DFT results

Crystal; Symmetry; System; expt.; Functional; Remark; Result
ThOsH6; R-3m; -; -; DFT-PBEsol; -; calculated band-gap energy 1.98 eV
beta-SiC; -; -; volume 10.35 Å³/atom (diffraction); WC; -; average volume per atom 10.4 Å³ per atom
Ti2MgO5; Cmcm; -; volume 11.37 Å³/atom (diffraction); r2SCAN+rVV10; -; average volume per atom 13.0 Å³ per atom
Al3Cu3Pt2; P-62m; -; -; optB88-vdW; -; average volume per atom 14.4 Å³ per atom
AuMgCuZn; F-43m; -; -; DFT (LDA); -; calculated band-gap energy 0.00 eV
Zr2AlC; C2/m; -; -; HSE03; -; electronic DOS in a window of about ±0.4 eV centered on the Fermi energy 0.307 states/eV per atom
PtLiCsF6; P312; -; -; DFT-PBEsol; -; "elastic stiffness coefficient c33 46.81 GPa; elastic stiffness coefficient c44 11.43 GPa; polycrystalline Poisson's ratio ν (Hill average) 0.318; polycrystalline longitudinal sound velocity 2.867 km s⁻¹; aggregate shear-wave velocity VS 1.481 km s⁻¹; ΘD (elastic) 189.0 K"
AuBa2; I4/mmm; -; -; DFT-r2SCAN; -; ΔHf -0.56 eV atom⁻¹
AgNiTi2; P4/mmm; -; -; AM05; -; calculated band-gap energy 0.00 eV
WNiSe4; P2/c; -; -; DFT-r2SCAN; -; electronic DOS in a window of about ±0.4 eV centered on the Fermi energy 0.625 states/eV per atom
Pb3SnF4Br4; Cm; -0.8% uniaxial strain along [010]; -; DD-RSH-CAM+SOC; -; calculated lowest direct band-gap energy E_dir 3.465 eV
Ag5Sn; C2; -; -; AM05; doubtful: it includes the strain energy of another functional's geometry; ΔHf -0.04 eV atom⁻¹
Nb2MgO5; Cmcm; -; -; optB88-vdW; doubtful: it includes the strain energy of another functional's geometry; ΔHf -2.73 eV atom⁻¹
Nb3Sb; Pm-3n; -; a = 5.262 Å (A15), density 8.83 g/cm³ (β-W); DFT-r2SCAN; -; "cell parameter a 5.281 Å; ρ_calc 9.032 g/cm3; avg. NN distance rNN 2.718 Å; smallest first-neighbour distance of niobium 2.640 Å; longest Nb bond length in the first coordination shell 3.234 Å"
ordered Zn0.2Hg0.8S0.2Se0.2Te0.6; Cm; -; -; Stillinger-Weber (force field); -; bulk modulus B 50 GPa
ZrPbO4; I41md; -; -; DFT-PBEsol; -; ΘD (elastic) 419.7 K
ZnPd3Ca2; R-3m; -; -; DFT-PBEsol; -; resistivity ρ at 300 K 9.5 μΩ cm
Nb5CN4; P-6m2; -; -; DFT-PBEsol; -; bulk modulus B 326 GPa
LuWO4; P2/c; +1.6% biaxial strain in the (010) plane; -; DFT-HSE06; -; average volume per atom 12.0 Å³ per atom
MoCa2O5; C2; at 6 GPa; -; DD-PBE0; -; calculated lowest direct band-gap energy E_dir 5.698 eV
YTeH; P-6m2; -1.2% uniaxial strain along [0001]; -; DFT-r2SCAN; -; calculated lowest direct band-gap energy E_dir 1.863 eV
A-type Y2O3; P-3m1; -; "Y2O3 (Ia-3): thermal conductivity 14 W/(m K) (293 K); Y2O3 (cubic, Ia-3): thermal conductivity 13.5 W/(m K) (single crystal, 300 K)"; DFT-PBEsol; -; "lowest optical phonon frequency at Γ (imaginary shown as negative) 140.1 1/cm; directionally averaged lattice thermal conductivity κL at 300 K 5.929 W/(m·K); phonon thermal conductivity perpendicular to the c-axis at 300 K 5.924 W/(m·K); c-axis component of the lattice thermal conductivity tensor at 300 K 5.940 W/(m·K); average lattice thermal conductivity of the isotopically pure crystal at 300 K 5.931 W/(m·K)"
ZnSiN2; R3m; -; -; TASK; -; effective mass of electrons 0.28 m₀
W2TaCN2; Cm; -; -; DFT-r2SCAN; -; calculated band-gap energy 0.00 eV
hexagonal Gd2O2S; P-3m1; -; -; RS-DDH; -; magnetic moment 2.80 Bohr magnetons per atom
BeGePAs; Cc; -; -; DFT-HSE06; -; average distance from Be to its 4 nearest neighbors 2.211 Å
In2SiGeO7; P21; -; -; LMBJ; -; effective mass of electrons 0.41 m₀
ordered Al0.5Ga0.5N; R3m; +0.8% biaxial strain in the (0001) plane; -; DFT-r2SCAN; without LO-TO splitting; highest-frequency Γ mode without LO–TO splitting 794 1/cm
rock-salt ZnTe; Fm-3m; -; -; DFT-HSE06; -; electronic DOS in a window of about ±0.2 eV centered on the Fermi energy 0.387 states/eV per atom
Ni4AuPdRh2Ge4; I4mm; -; -; DFT-r2SCAN; -; "cell parameter a 5.091 Å; lattice parameter c 12.44 Å; ρ_calc 10.65 g/cm3; avg. NN distance rNN 2.386 Å; smallest first-neighbour distance of germanium 2.342 Å; longest Ge bond length in the first coordination shell 2.655 Å"
GaHg3Sr; I4mm; -; -; DFT-PBEsol; without LO-TO splitting; highest-frequency Γ mode without LO–TO splitting 181 1/cm
ordered Ti3ZnAl0.5In1.5; I4mm; -; -; r2SCAN+D3(BJ)+SOC; -; electronic DOS in a window of about ±0.4 eV centered on the Fermi energy 0.816 states/eV per atom